First-principles data

| crystal | symmetry | case | theory | remark | result | measured |
|---|---|---|---|---|---|---|
| Ag7Pb3 | C2/m | at 5 GPa | DFT-r2SCAN | - | unit-cell edge length a 15.53 angstrom; lattice parameter b 4.234 angstrom; unit cell dimension c 6.110 angstrom; density ρ 11.67 g/cm³; average nearest-neighbor distance ⟨d$_{NN}$⟩ 2.947 angstrom; d$_{min}$(Ag–first shell) 2.939 angstrom | - |
| cubic Ni$_{3}$Sb (nickel antimonide) | Pm-3m | - | DFT-r2SCAN | - | unit-cell edge length a 3.694 angstrom; density ρ 9.811 g/cm³; average nearest-neighbor distance ⟨d$_{NN}$⟩ 2.612 angstrom | - |
| monoclinic PdTeO$_{3}$ | P2$_{1}$/m | +2% (001) biaxial strain | r2SCAN+rVV10 | - | unit-cell edge length a 3.958 angstrom; lattice parameter b 6.362 angstrom; unit cell dimension c 6.245 angstrom; density ρ 6.082 g/cm³; average nearest-neighbor distance ⟨d$_{NN}$⟩ 1.929 angstrom; d$_{min}$(Te–first shell) 1.889 angstrom | - |
| InAl2Ga2Sb5 | Cm | Imm2 order | DFT-HSE06 | - | unit-cell edge length a 7.637 angstrom; lattice parameter b 22.02 angstrom; unit cell dimension c 4.402 angstrom; density ρ 5.036 g/cm³; average nearest-neighbor distance ⟨d$_{NN}$⟩ 2.678 angstrom | - |
| Mg2TiO4 | P4122 | - | DFT-HSE06 | - | unit-cell edge length a 5.969 angstrom; unit cell dimension c 8.389 angstrom; density ρ 3.566 g/cm³; average nearest-neighbor distance ⟨d$_{NN}$⟩ 1.945 angstrom | a = 5.975, c = 8.414 Å (powder diffraction), density = 3.52 g/cm³ (tetragonal) |
| TiMoCo3Al3 | P-4m2 | - | DFT-PBEsol | - | unit-cell edge length a 3.549 angstrom; unit cell dimension c 8.084 angstrom; density ρ 6.548 g/cm³; average nearest-neighbor distance ⟨d$_{NN}$⟩ 2.510 angstrom | - |
| trigonal Ta$_{2}$MoSe$_{4}$Te$_{2}$ | P3m1 | - | r2SCAN+rVV10 | - | unit-cell edge length a 3.474 angstrom; unit cell dimension c 20.71 angstrom; density ρ 7.891 g/cm³; average nearest-neighbor distance ⟨d$_{NN}$⟩ 2.636 angstrom; d$_{min}$(Te–first shell) 2.709 angstrom; maximum distance from Te to its first-shell neighbors 2.711 angstrom | - |
| orthorhombic La$_{4}$PTe$_{3}$ | Cmmm | - | DFT-r2SCAN | - | unit-cell edge length a 9.151 angstrom; lattice parameter b 12.80 angstrom; unit cell dimension c 4.467 angstrom; density ρ 6.154 g/cm³; average nearest-neighbor distance ⟨d$_{NN}$⟩ 3.095 angstrom; shortest La nearest-neighbor distance 2.977 angstrom | - |
| monoclinic H$_{2}$V$_{2}$O$_{5}$ | C2/m | -2.4% (001) biaxial strain | DFT-r2SCAN | - | unit-cell edge length a 11.69 angstrom; lattice parameter b 2.808 angstrom; unit cell dimension c 4.903 angstrom; density ρ 3.807 g/cm³; average nearest-neighbor distance ⟨d$_{NN}$⟩ 1.375 angstrom; d$_{min}$(O–first shell) 1.016 angstrom | H2V2O5 (C2/m): a = 12.208, b = 2.997, c = 4.84 Å (nanostructure, powder X-ray diffraction, on the paper's own axes) |
| monoclinic Ti-Au-Ag compound TiAu$_{6}$Ag | C2/m | - | DFT-r2SCAN | - | unit-cell edge length a 9.111 angstrom; lattice parameter b 4.092 angstrom; unit cell dimension c 8.309 angstrom; density ρ 16.12 g/cm³; average nearest-neighbor distance ⟨d$_{NN}$⟩ 2.850 angstrom; β (conventional cell) 117.2 degrees | - |
| Cd2Be4Se3Te3 | P3m1 | +0.8% biaxial strain in the (0001) plane | DFT-HSE06 | - | unit-cell edge length a 4.048 angstrom; unit cell dimension c 20.08 angstrom; density ρ 5.131 g/cm³; average nearest-neighbor distance ⟨d$_{NN}$⟩ 2.391 angstrom; d$_{min}$(Cd–first shell) 2.598 angstrom; maximum distance from Cd to its first-shell neighbors 2.776 angstrom | - |
| tetragonal ordered Ta$_{0.2}$Nb$_{0.8}$ | I4/m | - | DFT-r2SCAN | - | unit-cell edge length a 7.381 angstrom; unit cell dimension c 3.303 angstrom; density ρ 10.20 g/cm³; average nearest-neighbor distance ⟨d$_{NN}$⟩ 2.838 angstrom | - |
| La2Ni4CuSi3 | P-4m2 | - | DFT-r2SCAN | - | unit-cell edge length a 4.116 angstrom; unit cell dimension c 9.489 angstrom; density ρ 6.821 g/cm³; average nearest-neighbor distance ⟨d$_{NN}$⟩ 2.520 angstrom | - |
| monoclinic Cu$_{2}$HgSiSeS$_{2}$Te | Cm | +2% uniaxial strain parallel to [001] | DFT-HSE06 | - | unit-cell edge length a 8.169 angstrom; lattice parameter b 7.989 angstrom; unit cell dimension c 6.889 angstrom; density ρ 5.747 g/cm³; average nearest-neighbor distance ⟨d$_{NN}$⟩ 2.322 angstrom; d$_{min}$(S–first shell) 2.152 angstrom | - |
| Ge4SeTe3 | Pm | +0.8% uniaxial strain along [100] | r2SCAN+rVV10 | - | unit-cell edge length a 4.348 angstrom; lattice parameter b 4.104 angstrom; unit cell dimension c 12.00 angstrom; density ρ 5.837 g/cm³; average nearest-neighbor distance ⟨d$_{NN}$⟩ 2.710 angstrom; d$_{min}$(Te–first shell) 2.759 angstrom | - |
| monoclinic C$_{7}$H$_{5}$IO$_{2}$ | P2$_{1}$ | - | r2SCAN+D3(BJ) | doubtful | unit-cell edge length a 4.078 angstrom; d$_{min}$(H–first shell) 1.000 angstrom | - |
| orthorhombic Cd-Ga compound CdGa$_{3}$ | Cmmm | - | DFT-r2SCAN | - | unit-cell edge length a 6.305 angstrom; lattice parameter b 8.306 angstrom; unit cell dimension c 2.914 angstrom; density ρ 6.999 g/cm³; average nearest-neighbor distance ⟨d$_{NN}$⟩ 2.914 angstrom; d$_{min}$(Ga–first shell) 2.914 angstrom | - |
| orthorhombic KAuS$_{2}$ (potassium gold sulfide) | Cmcm | - | DFT-HSE06 | - | unit-cell edge length a 5.409 angstrom; lattice parameter b 13.67 angstrom; unit cell dimension c 6.958 angstrom; density ρ 3.875 g/cm³; average nearest-neighbor distance ⟨d$_{NN}$⟩ 2.582 angstrom | - |
| triclinic C$_{48}$H$_{26}$N$_{20}$ | P-1 | P = 1.5 GPa | rVV10 | - | unit-cell edge length a 6.599 angstrom; lattice parameter b 10.28 angstrom; unit cell dimension c 13.95 angstrom; density ρ 1.591 g/cm³; average nearest-neighbor distance ⟨d$_{NN}$⟩ 1.162 angstrom; d$_{min}$(N–first shell) 1.029 angstrom | C48H26N20 (P-1): a = 6.886, b = 10.615, c = 14.45 Å (single crystal, 200 K, single-crystal X-ray diffraction, on the paper's own axes) |
| Mn3Pt5 | P2/m | - | DFT-PBEsol | - | unit-cell edge length a 5.425 angstrom; lattice parameter b 3.857 angstrom; unit cell dimension c 5.437 angstrom; density ρ 16.64 g/cm³; average nearest-neighbor distance ⟨d$_{NN}$⟩ 2.673 angstrom; β (conventional cell) 90.99 degrees | - |
| monoclinic Ti-Nb compound TiNb$_{4}$ | C2/m | +0.8% uniaxial strain parallel to [100] | DFT-r2SCAN | - | unit-cell edge length a 13.95 angstrom; lattice parameter b 4.602 angstrom; unit cell dimension c 2.815 angstrom; density ρ 7.801 g/cm³; average nearest-neighbor distance ⟨d$_{NN}$⟩ 2.810 angstrom; d$_{min}$(Ti–first shell) 2.815 angstrom | - |
| trigonal Ni-Cu compound Ni$_{2}$Cu | P-3m1 | -1.5% (0001) biaxial strain | DFT-PBEsol | - | unit-cell edge length a 2.428 angstrom; unit cell dimension c 6.131 angstrom; density ρ 9.597 g/cm³; average nearest-neighbor distance ⟨d$_{NN}$⟩ 2.428 angstrom; d$_{min}$(Ni–first shell) 2.428 angstrom; maximum distance from Ni to its first-shell neighbors 2.497 angstrom | - |
| cubic BaSrCrSnO$_{6}$ | F-43m | - | DFT-r2SCAN | - | unit-cell edge length a 7.983 angstrom; density ρ 6.419 g/cm³; average nearest-neighbor distance ⟨d$_{NN}$⟩ 2.126 angstrom; d$_{min}$(Sn–first shell) 2.055 angstrom; maximum distance from Sn to its first-shell neighbors 2.055 angstrom | - |
| triclinic Gd$_{2}$Co$_{2}$B$_{3}$C | P1 | P = 6 GPa | DFT-PBEsol | - | unit-cell edge length a 3.700 angstrom; lattice parameter b 3.761 angstrom; unit cell dimension c 7.263 angstrom; density ρ 7.939 g/cm³; average nearest-neighbor distance ⟨d$_{NN}$⟩ 1.911 angstrom; d$_{min}$(Gd–first shell) 2.615 angstrom | - |
| trigonal Zr-Pd-Ni-Al compound Zr$_{2}$PdNi$_{3}$Al$_{2}$ | P3m1 | - | DFT-r2SCAN | - | unit-cell edge length a 4.121 angstrom; unit cell dimension c 8.242 angstrom; density ρ 7.110 g/cm³; average nearest-neighbor distance ⟨d$_{NN}$⟩ 2.516 angstrom | - |
| cubic PbTi$_{2}$SnO$_{6}$ (lead titanium tin oxide) | Fm-3m | P = 4 GPa | DFT-HSE06 | - | unit-cell edge length a 7.777 angstrom; density ρ 7.309 g/cm³; average nearest-neighbor distance ⟨d$_{NN}$⟩ 2.105 angstrom; d$_{min}$(O–first shell) 1.944 angstrom; maximum distance from O to its first-shell neighbors 1.944 angstrom; volume change -1.935 % | - |
| tetragonal CuZnHgBSe$_{4}$ | I-4 | - | DFT-HSE06 | - | unit-cell edge length a 5.654 angstrom; unit cell dimension c 10.55 angstrom; density ρ 6.458 g/cm³; average nearest-neighbor distance ⟨d$_{NN}$⟩ 2.243 angstrom; d$_{min}$(Se–first shell) 2.073 angstrom; maximum distance from Se to its first-shell neighbors 2.073 angstrom | - |
| tetragonal HfCuIr$_{2}$Co$_{2}$Al$_{2}$ | P-4m2 | -3% (001) biaxial strain | DFT-r2SCAN | - | unit-cell edge length a 4.093 angstrom; unit cell dimension c 6.273 angstrom; density ρ 12.62 g/cm³; average nearest-neighbor distance ⟨d$_{NN}$⟩ 2.553 angstrom; d$_{min}$(Ir–first shell) 2.541 angstrom; maximum distance from Ir to its first-shell neighbors 3.285 angstrom | - |
| orthorhombic C$_{4}$H$_{3}$F$_{2}$N | Pbca | P = 2 GPa | r2SCAN+D3(BJ) | - | unit-cell edge length a 5.345 angstrom; lattice parameter b 10.71 angstrom; density ρ 1.910 g/cm³; average nearest-neighbor distance ⟨d$_{NN}$⟩ 1.168 angstrom | C4H3F2N (Pbca): a = 5.551, b = 11.017, c = 13.597 Å (120 K, diffraction, on the paper's own axes) |
| hexagonal Ti$_{2}$GaN (titanium gallium nitride) | P6$_{3}$/mmc | - | DFT-r2SCAN | - | unit-cell edge length a 2.997 angstrom; unit cell dimension c 13.25 angstrom; density ρ 5.782 g/cm³; average nearest-neighbor distance ⟨d$_{NN}$⟩ 2.252 angstrom; d$_{min}$(N–first shell) 2.080 angstrom; maximum distance from N to its first-shell neighbors 2.080 angstrom | a = 3.003 Å (hexagonal), density = 5.75 g/cm³ (hexagonal, from lattice parameters) |
| orthorhombic Mg-Hf-Ti-Ni compound MgHf$_{4}$TiNi$_{6}$ | Imm2 | -1% (001) biaxial strain | DFT-r2SCAN | - | unit-cell edge length a 4.329 angstrom; lattice parameter b 6.215 angstrom; unit cell dimension c 13.40 angstrom; density ρ 10.48 g/cm³; average nearest-neighbor distance ⟨d$_{NN}$⟩ 2.582 angstrom; d$_{min}$(Ni–first shell) 2.499 angstrom | - |
| FrCsPtH2 | P4/mmm | - | DFT-HSE06 | - | unit-cell edge length a 4.530 angstrom; unit cell dimension c 13.51 angstrom; density ρ 6.624 g/cm³; average nearest-neighbor distance ⟨d$_{NN}$⟩ 2.285 angstrom | - |